NbReMo2Se8 [Pmm2]; PBEsol; density of states within about 0.4 eV of the Fermi level: 0.417 states/eV per atom
Pt3Ga [#166]; r2SCAN+rVV10; density of states within about 0.4 eV of the Fermi level: 0.567 states/eV per atom
TiNb5Al2C4 [P3m1]; mBEEF; density of states within about 0.4 eV of the Fermi level: 0.309 states/eV per atom
MnGa4 [#229], under biaxial strain of +1% in the (111) plane; HSE06; density of states within about 0.4 eV of the Fermi level: 0.246 states/eV per atom; largest spin moment on one atom: 3.075 μB; energy relative to the unstrained cell: 1.815 meV/atom; mean in-plane stress, positive in tension: 1.585 GPa; vs experiment: MnGa4 (Im-3m): ordered moment 0.8 μB (for Mn, at 1.5 K, by neutron powder diffraction, on a polycrystal)
CuMg3Zn2 [#38]; SOGGA; density of states within about 0.4 eV of the Fermi level: 0.313 states/eV per atom
In3GaSb2As6 [#156]; MS-B86bl; density of states within about 0.4 eV of the Fermi level: 0.168 states/eV per atom
MnAlIn [#74]; PBEsol (remark: not the ground state); density of states within about 0.4 eV of the Fermi level: 0.609 states/eV per atom; spin polarisation near the Fermi level: -17.85 %; shear modulus (Hill average): 63.31 GPa; Young's modulus (Hill average): 151.7 GPa; highest zone-centre vibration of the computed cell: 330.3 cm⁻¹; largest spin moment on one atom: 1.707 μB
Mg4Mn4Sn3Ge [#107]; r2SCAN; density of states within about 0.4 eV of the Fermi level: 0.438 states/eV per atom; spin polarisation near the Fermi level: -29.56 %; highest zone-centre vibration of the computed cell: 242.7 cm⁻¹; largest spin moment on one atom: 3.967 μB
Pt10GaSn [P-1]; SCAN+rVV10; density of states within about 0.4 eV of the Fermi level: 0.785 states/eV per atom
HfTaPt10 [#12]; PBEsol; density of states within about 0.4 eV of the Fermi level: 0.734 states/eV per atom; shear modulus (Hill average): 95.86 GPa; Young's modulus (Hill average): 257.2 GPa; highest zone-centre vibration of the computed cell: 187.0 cm⁻¹; energy of mixing from TaPt5 and HfPt5 in the Cmmm structure: -0.397 meV/atom; Poisson's ratio (Hill average): 0.342
BeZn2Ge3As6 [#5]; r2SCAN+SOC; density of states within about 0.4 eV of the Fermi level: 0.040 states/eV per atom
AuGeSeS2 [#12]; rVV10; density of states within about 0.4 eV of the Fermi level: 0.479 states/eV per atom; highest zone-centre vibration of the computed cell: 348.9 cm⁻¹
Sr3Ag2Zn [P2/m]; PBEsol; density of states within about 0.4 eV of the Fermi level: 0.738 states/eV per atom; highest zone-centre vibration of the computed cell: 128.7 cm⁻¹
La5YAu4Cd2 [#107], at the lattice parameters of La5YAu4Zn2; HSE06; density of states within about 0.4 eV of the Fermi level: 0.683 states/eV per atom
Pb3Ge2Sn [#156]; r2SCAN; density of states within about 0.4 eV of the Fermi level: 0.351 states/eV per atom
Y3SnAs4 [Pm-3m]; HSE06; density of states within about 0.4 eV of the Fermi level: 0.127 states/eV per atom